Computed values

According to G0W0 from r²SCAN, scheelite-type hafnium germanate has a bandgap calculated with G0W0 of 6.91 eV. According to r²SCAN, Co6B2As (Immm) has a mean atomic volume of 9.7 Å3/atom. According to r²SCAN, V_{O}^{0} in Rb2Os2O9 (P-1) (O-rich conditions) has an E_f of 0.55 eV. According to r²SCAN, Gd8AgGa7O24 (P2_1/m) (remark: the magnetic order is undecided) has a net spin moment of 0.00 μB per atom. According to r²SCAN, Ca4Al2As2Se3 (R-3m) has a G of 40 GPa and a Young's modulus E of 96 GPa. According to HSE06, KTl3(SeO3)2 (C2/m) has a calculated bandgap energy of 3.68 eV. According to r²SCAN+rVV10, LiSr4BiTe3 (Pnma) has a ρ of 5.04 g/cc, a formation energy ΔEcp relative to the most competing phases of 39 meV/atom and a cohesive energy (E_coh) of 3.81 eV per atom. According to r²SCAN, NaV6O15 (P-1) (remark: the magnetic order is undecided) has a net spin moment of 0.05 μB per atom. At the r²SCAN+U level, Ba4FeMo3O16 (P-4) shows a net spin moment of 0.00 μB per atom. According to r²SCAN, diniobium pentoxide (P4_12_12) has a mean atomic volume of 14.0 Å3/atom. In experiments on Nb2O5 (C2/c), the volume is 11.91 Å³/atom (diffraction). At the r²SCAN+rVV10 level, NH4Rb4Mn2Cl9 (I-4m2) shows a largest site-resolved magnetic moment of 4.34 Bohr magnetons, a magnetization of 0.00 T and an energy of the lowest non-ferromagnetic order relative to the ferromagnetic state of -73 meV per magnetic atom. According to r²SCAN+rVV10, Ni2Cd3Ge (Fd-3m) has a ΔEf of -0.14 eV per atom.